Simulation summary

When orthorhombic ZnSiN2 (Pna21) (external pressure of 5 GPa) is calculated with PBE0@PBE, the calculated band gap E_g is 5.8 eV.

We ran GW (G0W0@PBE) on TlPbI3 (Pm-3m) and found that its calculated minimum vertical band gap is 1.794 eV. When TlPbI3 (Cmcm) is measured, the band gap is 2.3 eV.

We ran PBEsol on NaTlZn2F6 (Pmm2) (external pressure of 5 GPa) and found that its longest Tl bond length in the first coordination shell is 2.933 Å and its relative volume variation is -5.573 %.

When ordered WSe0.5Te1.5 (P-3m1) (P-3m1 atomic arrangement with 20% mixed pairs) is calculated with PBE+D3(BJ), the average electron effective mass is 0.52 m0.

We ran PET-OMat-S (machine-learned potential) on Sb2TiAlO6 (Pmm2) and found that its minimum optical phonon frequency ω_min at the Γ point (imaginary modes negative) is -103.8 cm^-1.

When CrPtO2 (C2/m) ((010) plane strained biaxially by +1%) is calculated with PBEsol (remark: doubtful: the average over energy may be far from the value at the Fermi level itself, and can even change the other way), the average DOS within approximately ±0.4 eV of the Fermi level is 0.195 states/eV per atom.

We ran HSE06@PBE on a sheet of ZrPI (+2% in-plane biaxial strain) (remark: doubtful) and found that its electron affinity (EA) is 4.3 eV.

We ran PBE on Ge3N2P2 (Pm) ((001) plane strained biaxially by -2%) and found that its average volume per atom is 16 Å³/atom.

We ran PET-OMAD-S (machine-learned potential) on ZrTa2MoSi8 (C222) and found that its average volume per atom is 14 Å³/atom.

When Sr2HfRuO6 (P4/mbm) is calculated with PBE, the density is 6.967 g cm⁻³, the mean nearest-neighbour distance is 2.148 Å, the cell length a is 5.661 Å and the lattice parameter c is 8.194 Å.

We ran PET-OMat-S+D3(BJ) (machine-learned potential) on wurtzite CdSe (P63mc) and found that its minimum optical phonon frequency ω_min at the Γ point (imaginary modes negative) is 31.93 cm^-1.

When ordered Hf0.25Zr0.25Ti0.5Si0.5Ge0.5 (Pm) is calculated with r2SCAN, the shortest Ti–neighbor distance in the first coordination shell is 2.573 Å and the longest Ti bond length in the first coordination shell is 2.908 Å.

We ran PET-OMAD-S (machine-learned potential) on Li7NbO6 (R3) and found that its Hill shear modulus is 59.80 GPa, its Young's modulus (Voigt–Reuss–Hill average) is 148.2 GPa, its elastic modulus C11 is 162.2 GPa, its elastic modulus C12 is 54.79 GPa, its elastic modulus C13 is 61.79 GPa and its elastic modulus C33 is 173.5 GPa.

We ran PBEsol on AgAl (P-6m2) ((0001) plane strained biaxially by -2%) and found that its average volume per atom is 16 Å³/atom. Measurements on unstrained AgAl (R-3m) find a volume of 17.18 Å³/atom (diffraction).

When CuAlTi2O6 (R3) (-3% strain along [1-100], no Poisson relaxation) is calculated with MACE-MPA-0+D3(BJ) (machine-learned potential), the ΔE vs. the undeformed cell is 10.08 meV atom⁻¹ and the uniaxial tensile stress (negative in compression) is -11.06 GPa.

We ran GFN1-xTB (tight binding) on Nb and found that its relative energy E_rel (reference: P6/mmm structure) is -129.9 meV atom⁻¹.

We ran PBEsol on Zn3SSe2 (P-3m1) and found that its average DOS within approximately ±0.2 eV of the Fermi level is 0.248 states/eV per atom.

When ZrTa3Nb4N8 (P3m1) (-0.75% biaxial strain in the (0001) plane) is calculated with PBE, the calculated band gap E_g is 0.0 eV.

When SiZrO4 (Cmmm) is calculated with PBEsol, the calculated minimum vertical band gap is 1.387 eV.

When CrSb (P63/mmc) (on the lattice of TiSb) is calculated with PET-OMat-S (machine-learned potential) (remark: without LO-TO splitting), the maximum zone-center phonon frequency (no LO-TO splitting) is 218 cm^-1.

When ordered CdS0.5Te0.5 (P3m1) (P3m1 atomic arrangement with 25% mixed pairs) is calculated with r2SCAN, the average volume per atom is 30 Å³/atom.

When Pb3SnSe4 (P4/mmm) is calculated with GFN1-xTB (tight binding), the Hill shear modulus is 48.31 GPa, the Young's modulus (Voigt–Reuss–Hill average) is 124.5 GPa, the elastic modulus C11 is 167.7 GPa, the elastic modulus C12 is 134.2 GPa, the elastic modulus C13 is -2.67 GPa and the elastic modulus C33 is 290.3 GPa.

We ran PBEsol on V3Co3SnGeSi2 (Pm) (at the lattice parameters of Mo3Co3SnGeSi2) (remark: doubtful) and found that its average DOS within approximately ±0.2 eV of the Fermi level is 0.960 states/eV per atom, its spin polarization near E_F is 14.96 % and its maximum local spin moment is 0.629 μ_B.

We ran optB86b-vdW on ordered Hg0.5Zn0.5Se (R3m) and found that its average volume per atom is 26 Å³/atom.